At the vdW-DF-cx level, triclinic Sc2AsPSe6Te2 (P1, No. 1) shows an electron band mass of 0.44 m0.
According to rVV10, Hf3S3Se2Te (P3m1) (+1.5% biaxial strain in the (0001) plane) has an electronic density of states near the Fermi level (within about 0.2 eV) of 0.198 states/eV per atom, an E_strained − E_unstrained of 4.352 meV per atom and a mean in-plane normal stress in the tension-positive convention of 1.886 GPa.
According to DFT (PBEsol), NbMo5Ir2 (P-4m2) has an electronic density of states near the Fermi level (within about 0.2 eV) of 1.134 states/eV per atom, an isotropic shear modulus μ (Hill approximation) of 117.7 GPa, an aggregate Young's modulus Y (VRH) of 311.3 GPa, a C11 of 532.3 GPa, a C12 of 177.8 GPa and a C13 of 175.0 GPa.
At the HISS level, orthorhombic Mo-Cu-Ni compound Mo2CuNi (Pmm2, No. 25) (remark: without LO-TO splitting) shows a highest Γ-point phonon frequency of 275 1/cm.
According to HSE06 hybrid DFT, trigonal SnSiC (P-3m1, No. 164) (remark: doubtful) has a calculated minimum vertical band gap of 0.353 eV.
According to DFT (PBEsol), monoclinic PbCd3TeSSe2 (Cm, No. 8) (remark: doubtful) has a directionally averaged hole effective mass (harmonic mean) of 0.690 m0.
At the DFT (PBEsol) level, monoclinic SrYScTe4 (strontium yttrium scandium telluride) (P2/m, No. 10) ((001)-plane biaxial strain: +0.8%) (remark: without LO-TO splitting) shows a highest Γ-point phonon frequency of 219 1/cm.
According to r2SCAN meta-GGA, monoclinic Rb2InLuS4 (rubidium indium lutetium sulfide) (P2/m, No. 10) (lattice fixed to that of Rb2InScS4) has a lowest zone-center optical phonon frequency (negative if imaginary) of 59.62 1/cm, an orientationally averaged electronic relative permittivity εr,∞ of 4.901 and an isotropically averaged refractive index n(λ → ∞) of 2.214.
At the r2SCAN meta-GGA level, rhombohedral KNbO3 (R3m) shows an average volume per atom of 13.0 Å^3/atom. In the lab, KNbO3 (P4mm) shows a volume of 12.98 Å³/atom (diffraction).
According to DFT (PBEsol), rhombohedral MgTa2C (magnesium tantalum carbide) (R3m, No. 160) has an average volume per atom of 15.4 Å^3/atom.
At the MVS level, YScC (P2/m) (+2.4% uniaxial strain along [010]) shows a calculated bandgap of 0.00 eV.
At the r2SCAN meta-GGA level, rhombohedral Au2SnSb (gold tin antimonide) (R-3m, No. 166) ((11-20)-plane biaxial strain: -1.5%) shows a lowest zone-center optical phonon frequency (negative if imaginary) of 79.27 1/cm.
According to r2SCAN meta-GGA, 3R-CuAlO2 ((10-10)-plane biaxial strain: +1%) has a calculated bandgap of 2.11 eV.
At the rVV10 level, monoclinic Ge2TeSe4S2 (C2, No. 5) shows an electronic density of states near the Fermi level (within about 0.2 eV) of 0.181 states/eV per atom.
According to PBEsol+DMFT, Cs2MoOBr5 (I4mm) (+1.5% biaxial strain in the (001) plane) has a largest lasting magnetic moment of any d shell in the paramagnetic regime of 0.938 μ_B and a maximum equal-time d-shell moment of 1.763 μ_B.
According to HSE06 hybrid DFT, SrAgIn (Imm2) (-0.75% biaxial strain in the (001) plane) has an electronic density of states near the Fermi level (within about 0.2 eV) of 0.450 states/eV per atom, an E_strained − E_unstrained of 0.754 meV per atom and a mean in-plane normal stress in the tension-positive convention of -0.498 GPa.